Computed values

1. BaSc4Si3 (P4/mmm), neutral Si vacancy (V(Si)) (5-fold site), supercell of 32 atoms: r2SCAN DOS near EF (about ±0.4 eV) 0.705 states/eV per atom
2. β-GaSe (P63/mmc), sheet, 2 layers: HSE06@PBE E_vac − E_CBM 3.60 eV; vs experiment: GaSe (phase not stated): electron affinity = 3.35 eV
3. ordered In0.5Ga0.5P0.5Sb0.5 (R3m): LDA DOS near EF (about ±0.4 eV) 0.157 states/eV per atom
4. (110) PtNiSi2 surface (P4mm), film thickness 6.9 Å: LDA (remark: doubtful) workfunction 5.19 eV
5. CdTiO3 (R3c): r2SCAN volume 11.3 Å³/atom; vs experiment: CdTiO3 (Pna21): volume = 11.03 Å³/atom (diffraction)
6. Hf3As2S3 (P-62m): optB88-vdW (remark: doubtful: the average over energy may be far from the value at the Fermi level itself, and can even change the other way) DOS near EF (about ±0.4 eV) 0.177 states/eV per atom
7. ordered Zr0.5Ti0.5Si2 (Amm2), neutral Si vacancy (V(Si)) (site 4 of 4), supercell of 30 atoms: PBEsol DOS near EF (about ±0.4 eV) 0.298 states/eV per atom
8. InSe (R3m), isolated sheet, 3-layer stack: PBE+D3(BJ) energy of cleavage 0.31 J/m²
9. Al6P2AsSb3 (Pmm2), neutral Al-on-P antisite defect (Al(P)) (site 2 of 2), supercell of 24 atoms: PBEsol (remark: doubtful: the moment doesn't fit the electron count, so bands are partly filled on this k-mesh) total spin moment per cell 0.502 μB, largest on-site spin moment 0.072 μB
10. (0001) ThCd3 surface (P63/mmc), film thickness 9.8 Å: r²SCAN+SOC workfunction 3.55 eV
11. (11-20) ordered YGa0.5In0.5N2 surface (R-3m), film thickness 6.7 Å: r2SCAN calculated bandgap 0.97 eV
12. (100) ordered Ga0.8Al0.2P surface (Imm2), film thickness 3.9 Å: PBEsol ionisation energy 5.74 eV